DFT results

At the r2SCAN level, AuMgSb (#194) shows a mass density of 8.232 g/cc, a mean nearest-neighbour distance of 2.851 Å, a lattice constant a of 4.585 Å, a lattice parameter c of 7.601 Å and an average Sb-site bond length (3 nearest neighbors) of 2.647 Å. According to HSE06, MgCu2GeS2Se2 (#5) has a mass density of 4.390 g/cc, a mean nearest-neighbour distance of 2.320 Å, a lattice constant a of 12.12 Å, a cell parameter along the b axis of 5.582 Å, a lattice parameter c of 5.595 Å and a β (conventional cell) of 116.9 °. At the r2SCAN level, Cu4Cd3GeBi4 (#215) shows a mass density of 9.291 g/cc, a mean nearest-neighbour distance of 2.761 Å, a lattice constant a of 6.448 Å and an average Ge-site bond length (4 nearest neighbors) of 2.697 Å. According to r2SCAN, Ag4Zn2TiGeTe8 (C2) has a mass density of 5.775 g/cc, a mean nearest-neighbour distance of 2.666 Å, a lattice constant a of 8.980 Å, a cell parameter along the b axis of 12.14 Å, a lattice parameter c of 8.983 Å and a β (conventional cell) of 90.01 °. At the PBEsol level, URh2Si2 (P4/nmm) shows a mass density of 10.45 g/cc, a mean nearest-neighbour distance of 2.502 Å, a lattice constant a of 4.034 Å, a lattice parameter c of 9.768 Å and an avg. 1NN shell distance (Rh site) of 2.381 Å. At the PBEsol level, TiMoCo8Al2 (P3m1) shows a mass density of 8.018 g/cc, a mean nearest-neighbour distance of 2.399 Å, a lattice constant a of 4.622 Å, a lattice parameter c of 7.493 Å and an average Ti-site bond length (16 nearest neighbors) of 2.744 Å. At the r2SCAN level, Sn4CuAg2Co (#156) shows a mass density of 8.375 g/cc, a mean nearest-neighbour distance of 2.640 Å, a lattice constant a of 4.125 Å, a lattice parameter c of 10.94 Å and an average Ag-site bond length (8 nearest neighbors) of 2.849 Å. According to r2SCAN, AuLaTe2 (#7) has a mass density of 6.464 g/cc, a mean nearest-neighbour distance of 2.875 Å, a lattice constant a of 4.863 Å, a lattice parameter c of 7.969 Å, a β (conventional cell) of 126.8 ° and an avg. 1NN shell distance (Te site) of 3.015 Å. According to r2SCAN, RhK3O4 (#139) has a mass density of 3.396 g/cc, a mean nearest-neighbour distance of 2.197 Å, a lattice constant a of 6.304 Å, a lattice parameter c of 6.993 Å and an avg. 1NN shell distance (K site) of 2.807 Å. According to r2SCAN, Zr2Hf2Ge3 (C2/m) has a mass density of 8.371 g/cc, a mean nearest-neighbour distance of 2.657 Å, a lattice constant a of 12.24 Å, a cell parameter along the b axis of 3.865 Å, a lattice parameter c of 6.423 Å and a β (conventional cell) of 98.56 °. According to r2SCAN, Sn3Sc5 (#193) has a mass density of 5.136 g/cc, a mean nearest-neighbour distance of 2.925 Å, a lattice constant a of 8.432 Å, a lattice parameter c of 6.100 Å and an average Sn-site bond length (11 nearest neighbors) of 3.151 Å. In the lab, Sn3Sc5 (P63/mcm) shows a = 8.35, c = 6.055 Å (diffraction). According to r2SCAN, Mg4PdCu3 (P4/mmm) has a mass density of 5.335 g/cc, a mean nearest-neighbour distance of 2.709 Å, a lattice constant a of 4.438 Å, a lattice parameter c of 6.231 Å and an average Pd-site bond length (8 nearest neighbors) of 2.715 Å. At the HSE06 level, Sn4CdZnSr4O2S12 (#81) shows a mass density of 3.823 g/cc, a mean nearest-neighbour distance of 2.354 Å, a lattice constant a of 9.810 Å, a lattice parameter c of 6.407 Å and an avg. 1NN shell distance (Sn site) of 2.023 Å. According to PBEsol, Co2Ti3Al3 (P4/mmm) has a mass density of 5.128 g/cc, a mean nearest-neighbour distance of 2.559 Å, a lattice constant a of 2.796 Å, a lattice parameter c of 14.19 Å and an average Ti-site bond length (14 nearest neighbors) of 2.856 Å. At the PBEsol level, AlInBSb3 (#9) shows a mass density of 5.405 g/cc, a mean nearest-neighbour distance of 2.439 Å, a lattice constant a of 7.350 Å, a cell parameter along the b axis of 12.64 Å, a lattice parameter c of 7.355 Å and a β (conventional cell) of 111.3 °. At the HSE06 level, Sr2LaTaO6 (R-3) shows a mass density of 6.456 g/cc, a mean nearest-neighbour distance of 2.137 Å, a lattice constant a of 6.052 Å, a lattice parameter c of 14.38 Å and an average Sr-site bond length (3 nearest neighbors) of 2.498 Å. According to PBEsol, CrHf2NbN4 (C2/m) has a mass density of 11.09 g/cc, a mean nearest-neighbour distance of 2.143 Å, a lattice constant a of 10.03 Å, a cell parameter along the b axis of 3.109 Å, a lattice parameter c of 5.451 Å and a β (conventional cell) of 100.5 °. According to HSE06, Cu2HfK2S4 (#12) has a mass density of 4.553 g/cc, a mean nearest-neighbour distance of 2.538 Å, a lattice constant a of 13.95 Å, a cell parameter along the b axis of 3.795 Å, a lattice parameter c of 7.471 Å and a β (conventional cell) of 109.2 °. According to r2SCAN, Pd2Sr2GeSi (#99) has a mass density of 5.796 g/cc, a mean nearest-neighbour distance of 2.752 Å, a lattice constant a of 4.433 Å, a lattice parameter c of 7.125 Å and an average Pd-site bond length (4 nearest neighbors) of 2.547 Å. At the r2SCAN level, HgCuAgGeSe4 (#40) shows a mass density of 6.277 g/cc, a mean nearest-neighbour distance of 2.445 Å, a lattice constant a of 8.645 Å, a cell parameter along the b axis of 8.260 Å and a lattice parameter c of 11.27 Å. According to r2SCAN, Al5In2As4Sb3 (#160) has a mass density of 4.499 g/cc, a mean nearest-neighbour distance of 2.536 Å, a lattice constant a of 4.246 Å, a lattice parameter c of 73.03 Å and an average In-site bond length (4 nearest neighbors) of 2.710 Å. At the HSE06 level, SiO2 (#74) shows a mass density of 2.959 g/cc, a mean nearest-neighbour distance of 1.613 Å, a lattice constant a of 3.477 Å, a cell parameter along the b axis of 6.184 Å, a lattice parameter c of 12.55 Å and an avg. 1NN shell distance (Si site) of 1.680 Å. In the lab, SiO2 (hexagonal quartz-like) shows a density of 2.65 g/cm³. At the r2SCAN level, Au8Pb2Sb (C2/m) shows a mass density of 15.00 g/cc, a mean nearest-neighbour distance of 2.833 Å, a lattice constant a of 7.821 Å, a cell parameter along the b axis of 13.50 Å, a lattice parameter c of 5.842 Å and a β (conventional cell) of 130.7 °. According to PBEsol, Au2Ga2S3Te (C2) has a mass density of 6.901 g/cc, a lattice constant a of 12.10 Å, a cell parameter along the b axis of 5.734 Å, a lattice parameter c of 5.920 Å, a β (conventional cell) of 117.4 ° and an average Au-site bond length (4 nearest neighbors) of 2.624 Å. At the HSE06 level, ZnCdMgS3 (#186) shows a mass density of 3.644 g/cc, a mean nearest-neighbour distance of 2.416 Å, a lattice constant a of 4.000 Å, a lattice parameter c of 19.62 Å and an average S-site bond length (4 nearest neighbors) of 2.452 Å. According to r2SCAN, ZnSn2PbS4 (#10) has a mass density of 5.750 g/cc, a mean nearest-neighbour distance of 2.728 Å, a lattice constant a of 6.866 Å, a cell parameter along the b axis of 4.056 Å, a lattice parameter c of 6.998 Å and a β (conventional cell) of 108.9 °. At the r2SCAN level, PdCu3Sc4 (#65) shows a mass density of 5.731 g/cc, a mean nearest-neighbour distance of 2.812 Å, a lattice constant a of 6.519 Å, a cell parameter along the b axis of 13.01 Å, a lattice parameter c of 3.258 Å and an average Cu-site bond length (8 nearest neighbors) of 2.815 Å. According to PBEsol, FeRhMnHf (#93) has a mass density of 11.54 g/cc, a mean nearest-neighbour distance of 2.605 Å, a lattice constant a of 6.087 Å and a lattice parameter c of 6.092 Å. According to r2SCAN, Co6TaHf2Sc3 (#65) has a mass density of 9.153 g/cc, a mean nearest-neighbour distance of 2.670 Å, a lattice constant a of 4.435 Å, a cell parameter along the b axis of 13.31 Å, a lattice parameter c of 6.308 Å and an average Co-site bond length (12 nearest neighbors) of 2.844 Å. According to r2SCAN, Hf4PbC2As (P-6m2) has a mass density of 12.60 g/cc, a mean nearest-neighbour distance of 2.454 Å, a lattice constant a of 3.396 Å, a lattice parameter c of 13.46 Å and an average Pb-site bond length (12 nearest neighbors) of 3.265 Å. According to HSE06+D3, Kr (P63/mmc) (remark: doubtful: the differences between the cells may be largely numerical noise or rounding) has a mass density of 2.502 g/cc, a mean nearest-neighbour distance of 4.283 Å, a lattice constant a of 4.283 Å, a lattice parameter c of 7.001 Å and a min. NN distance for Kr of 4.283 Å. When Kr (P63/mmc) is measured, a = 4 Å (film, 26 K). When Kr (solid, Fm-3m) is measured, the density is 2.801 g/cm³ (solid at melting point). At the PBEsol level, Ni6PtPd (#187) (ferromagnetic (0001) planes stacked antiferromagnetically) shows a mass density of 11.77 g/cc and a mean nearest-neighbour distance of 2.487 Å.